LuCd3 (Cmcm): calculated and measured properties

### Volume
| source | value | notes |
|---|---|---|
| r²SCAN | 22.44 Å³/atom | calculated |
| experiment | 22.39 Å³/atom | diffraction |